Computed values

Q: What does optB86b-vdW+U give for C4H12CuN2O4 (P21/c)?
A: The net magnetization is 0.04 μ_B/atom.

Q: What does GGA-PBEsol give for GaBN2 (P3m1) ((0001) plane strained biaxially by +2%) (remark: without LO-TO splitting)?
A: The ω_max(Γ) is 1043 cm^-1.

Q: What does SevenNet-l3i5 (machine-learned potential) give for GaLuF6 (R-3)?
A: The single-crystal elastic constant C44 is 31.20 GPa, the Poisson's ratio (Voigt–Reuss–Hill average) is 0.037, the v_L (polycrystal) is 3.388 km s⁻¹, the aggregate shear-wave velocity V_S is 2.349 km s⁻¹ and the θ_D from elastic constants is 302.8 K.

Q: What does r2SCAN+D4 give for C9H3Br2NO2S (C2/c)?
A: The cell volume per atom is 13.7 Å³ per atom.

Q: What does HSE give for Al3P2As (C2/m) (chemically ordered, C2/m)?
A: The calculated energy gap is 0.00 eV.

Task: estimate the MN12-SX result for Pb2CaTe3 (Immm).
Answer: calculated energy gap 1.94 eV

Task: estimate the MN12-SX result for rocksaline WMgN2 ((0001) plane strained biaxially by +2%).
Answer: calculated energy gap 1.22 eV

Q: What does r2SCAN+D3(BJ) give for MgSiO3 post-perovskite (Cmcm) (-1.2% uniaxial strain along [100])?
A: The cell volume per atom is 7.9 Å³ per atom.
As measured, unstrained MgSiO3 (Pbca) has a volume of 10.43 Å³/atom (diffraction).

Q: What does r2SCAN+rVV10 give for Ti2Ir7 (Fmmm)?
A: The electronic density of states near the Fermi level (within about 0.2 eV) is 0.947 states/eV per atom.

Task: estimate the r2SCAN+D3(BJ) result for C6H12Cl2HgN4Se3 (P-1).
Answer: conduction-band effective mass 1.40 m_e

Task: estimate the r2SCAN+rVV10 result for GaPdF6 (C2/m).
Answer: cell volume per atom 12.2 Å³ per atom

Q: What does HSE give for B3Al5As3P5 (R3m)?
A: The calculated energy gap is 1.30 eV.